* LiBiI4 (space group Imma), +1% biaxial strain in the (001) plane: HSE06@PBE calculated energy gap 2.30 eV
* Sr2ZrSnO6 (strontium zirconium tin oxide) (space group No. 83), (001) in-plane biaxial strain of +2%: AM05 harmonic average of the effective mass of holes over crystal directions 1.171 m_0
* Sr2CoMoO6 (strontium cobalt molybdenum oxide) (space group No. 225), under 2 GPa: DFT (PBEsol) (remark: doubtful) DOS within ~0.2 eV of E_F 0.389 states/eV per atom, spin polarization around the Fermi energy -90.17 %
* Pt2Sn2S7Se (space group No. 8), under uniaxial strain of +1.5% in the [100] direction: r2SCAN+D3(BJ) electron band mass 0.55 m_0
* TiSTe (space group No. 187): HSE06 hybrid DFT net spin moment 0.12 μB/atom
* WMo3Te8 (tungsten molybdenum telluride) (space group No. 6), (001) in-plane biaxial strain of -1%: PBE+D3(BJ) V/N 24.0 Å3/atom
* intermetallic TiPt2Pd (space group No. 99): DFT (PBE) density 14.54 g/cm3, avg. NN distance r_NN 2.742 Å, cell length a 2.812 Å, unit cell dimension c 7.862 Å, average nearest-neighbor distance at the 12-coordinate Pt site 2.826 Å
* GeBi2Te4, two-dimensional crystal, strained +1% along both in-plane axes: DFT (PBEsol) (remark: without LO-TO splitting) highest-frequency Γ mode without LO–TO splitting 176 cm-1
* HfGeO4 (space group No. 88), (001) in-plane biaxial strain of +3%: DFT (PBEsol) calculated min. direct gap 3.726 eV
* AlGa3P3Sb (space group No. 25), at the lattice parameters of Ga3AlAs3Sb: HSE06+D3(BJ)-ATM calculated energy gap 1.38 eV
* Cu3PSb (space group No. 187), under 5 GPa: revPBE+D3(BJ) V/N 17.1 Å3/atom
* Hf3SSe5 (space group No. 146), (0001) in-plane biaxial strain of +1%: r2SCAN+D3(BJ) (remark: doubtful) harmonic average of the effective mass of holes over crystal directions 0.613 m_0
* Hf3NbN4 (hafnium niobium nitride) (space group No. 166): vdW-DF-cx DOS within ~0.2 eV of E_F 0.335 states/eV per atom
* YScIn2N4 (yttrium scandium indium nitride) (space group No. 8), (100) in-plane biaxial strain of +2%: GW (G0W0 from PBE) calculated energy gap 1.47 eV
* PrN (praseodymium nitride) (space group No. 225): MACE-MPA-0 (machine-learned potential) G_VRH 93.78 GPa, E_VRH 231.1 GPa, C11 264.4 GPa, C12 83.36 GPa, C44 95.99 GPa, Hill-averaged Poisson ratio 0.232
* intermetallic AlCu (space group No. 123): MACE-MPA-0 (machine-learned potential) V/N 13.4 Å3/atom [observed: AlCu (C2/m): volume 14.03 Å³/atom (diffraction)]
* LiCu4BiO4 (lithium copper bismuth oxide) (space group No. 5), (001) in-plane biaxial strain of -1.5%: DFT (PBEsol) calculated min. direct gap 0.990 eV
* intermetallic YPdGa2 (space group No. 65): PET-OMAD-S (machine-learned potential) ΔH_f -0.77 eV per atom
* LiAsF6 (space group No. 148), at the lattice parameters of LiPtF6: DFT (PBE) calculated energy gap 5.27 eV
* intermetallic W2Ni3Co3 (space group No. 38): DFT-LDA DOS within ~0.2 eV of E_F 0.759 states/eV per atom
* CoNi21InSi6 (cobalt nickel indium silicide) (space group No. 216): DFT (PBE) calculated k-mesh bandgap (can be wider than the actual bandgap, values under 0.1 eV given as 0) 0.00 eV
* PbGe (lead germanide) (space group No. 216): MS2 compression modulus 43 GPa
* MgSnN2 (magnesium tin nitride) (space group No. 160): DFT (PBEsol) C44 43.90 GPa, Hill-averaged Poisson ratio 0.303, longitudinal sound velocity v_l (polycrystalline) 6.237 km/s, polycrystalline shear wave velocity 3.317 km/s, Θ_D (elastic) 457.1 K
* ZrSnSSe3 (space group No. 156): RPBE calculated min. direct gap 0.944 eV